When Ruddlesden–Popper Ca3Mn2O7 (Cmc2_1) is calculated with r2SCAN, the electron band mass is 0.64 m_0.
When Al4Ga3As7 (R3m) ([1-100]–[0001] shear strain: +1.5%) is calculated with PBE, the average nearest-neighbor distance ⟨d_NN⟩ is 2.480 Å, the shortest Al–X distance (X in the first shell) is 2.477 Å and the distance from Al to its farthest first-shell neighbor is 2.487 Å.
When Ca2TiCrO6 (P4/mmm) (under 4 GPa) is calculated with PBEsol, the N(E) within ~0.2 eV of E_F is 0.295 states/eV per atom, the electron spin polarization in an energy window around E_F is 95.53 % and the largest local spin magnetic moment μ_spin is 1.760 μ_B.
In experiments on unstrained GaSe (P63/mmc), the volume is 24.24 Å³/atom (diffraction). When 3R-gallium monoselenide ((0001) in-plane biaxial strain of +2%) is calculated with optB88-vdW, the V/N is 26.6 A^3/atom.
When rocksalt zinc monoxide (ε_[110] = +1%, uniaxial) is calculated with PBEsol, the E_strained − E_unstrained is 0.532 meV atom⁻¹ and the tension-positive uniaxial stress is 1.858 GPa.
When CuPt-ordered InGaSb2 is calculated with r2SCAN+D4 (remark: doubtful: it includes the strain energy of another functional's geometry), the formation energy is -0.19 eV per atom.
When CdSiN2 (P3m1) (under 3 GPa) is calculated with PBE, the V/N is 12.2 A^3/atom.
When Cd4SeTe3 (P3m1) (+2% biaxial strain in the (0001) plane, other dimensions held) is calculated with PW91, the electron band mass is 0.04 m_0.
When CdZnO2 (P-4m2) is calculated with PBE, the mass per unit volume is 6.036 g cm⁻³, the average nearest-neighbor distance ⟨d_NN⟩ is 2.064 Å, the lattice parameter a is 3.413 Å, the lattice constant c is 4.953 Å and the Cd-site bond length averaged over the 4 nearest neighbours is 2.212 Å.
We ran PBEsol on spinel cadmium aluminum oxide (ε_[001] = -1.6%, uniaxial) (remark: without LO-TO splitting) and found that its ω_max(Γ) is 766 cm-1.
We ran r2SCAN+rVV10 on Pb2TiSnO6 (P4/mmm) (remark: doubtful) and found that its electron band mass is 0.76 m_0.
When CuAlO2 (R-3m) is measured, the volume is 10.04 Å³/atom (diffraction). When 3R-copper(I) aluminate is calculated with PBEsol, the V/N is 10.0 A^3/atom.
As measured, RuSn2 (I4/mcm) at ambient pressure has a volume of 19.37 Å³/atom (diffraction). When RuSn2 (I4/mcm) (under 15 GPa) is calculated with PBEsol, the V/N is 17.6 A^3/atom.
When Ca2Cd2AlAs (P-6) ((0001) in-plane biaxial strain of +0.5%) is calculated with PBEsol, the V/N is 23.2 A^3/atom.
We ran r2SCAN on NaLaTa2O6 (P4/mmm) and found that its N(E) within ~0.2 eV of E_F is 0.269 states/eV per atom.
When Sr2HfSnO6 (P4/mbm) is calculated with PBEsol (remark: doubtful), the m_h* (harmonic average over directions) is 2.215 m_0.
We ran PBE on ZrCoH3 (zirconium cobalt trihydride) (Cmcm) and found that its formation energy is -0.41 eV per atom.
We ran SevenNet-l3i5 (machine-learned potential) on epsilon-trinickel nitride and found that its formation energy is 0.00 eV per atom.
In experiments on NiGe (Pnma), the volume is 13.40 Å³/atom (diffraction). We ran PBE on MnP-type nickel monogermanide and found that its V/N is 13.7 A^3/atom.
We ran LAK on GeBiGa3Te7 (P3m1) and found that its N(E) within ~0.4 eV of E_F is 0.268 states/eV per atom.
Experimentally, WSSe (R3m) has an optical gap of 1.84 eV (film, 1 layer, photoluminescence band centre). When WSSe (R3m) ((0001) in-plane biaxial strain of +0.75%) is calculated with PBE0@PBE, the theoretical E_g is 1.89 eV.
We ran LDA on a two-dimensional structure of GeSb2Se2Te2 (uniaxial ε = +2.25% along the shortest lattice translation) (remark: doubtful) and found that its ionization potential is 5.81 eV.
When In2AlGaAs4 (Pm) (+1% uniaxial strain along [100]) is calculated with PBEsol, the distance from Al to its farthest first-shell neighbor is 2.477 Å and the average Poisson strain is -0.259 %.
We ran PBEsol on YSc2AlN4 (I-4m2) ((001) in-plane biaxial strain of +1.5%) (remark: doubtful: the gap is so narrow that the bands may be inverted) and found that its m_h* (harmonic average over directions) is 0.385 m_0.
We ran LDA on CoSbS (cobalt sulfoantimonide) (P2_13) (ε = -1.5% along [001], all other strain components zero) and found that its electron band mass is 4.29 m_0.
When B2 PdBe is calculated with r2SCAN+SOC, the theoretical E_g is 0.00 eV.
When Gd3GeSi (Cmmm) is calculated with PBE+U, the V/N is 25.0 A^3/atom.
When BaLiAgGeSe4 (I-4) (ε_[001] = +2%, uniaxial) is calculated with PBEsol, the average Poisson strain is -0.503 %.
We ran MACE-MPA-0 (machine-learned potential) on L12 PdNi3 (Pm-3m) and found that its Voigt–Reuss–Hill shear modulus is 88.56 GPa, its E_Hill is 230.5 GPa, its elastic modulus C11 is 266.4 GPa, its elastic modulus C12 is 157.0 GPa, its elastic modulus C44 is 122.3 GPa and its Voigt-Reuss-Hill Poisson ratio ν_VRH is 0.301.
When InP3O9 (indium metaphosphate) (Cc) ((001) in-plane biaxial strain of -0.8%) is calculated with PBE+D3(BJ), the electron band mass is 0.64 m_0.
We ran PBE+U on RbEu2Ta3O10 (P4/mmm) and found that its magnetic moment per atom is 0.88 μB per atom.
Experimentally, Si3N4 (c (cubic), Fd-3m) has a band gap of 4.8 eV. We ran HSE06@PBE on willemite-II Si3N4 (I-43d) and found that its theoretical direct gap E_g,dir is 5.737 eV.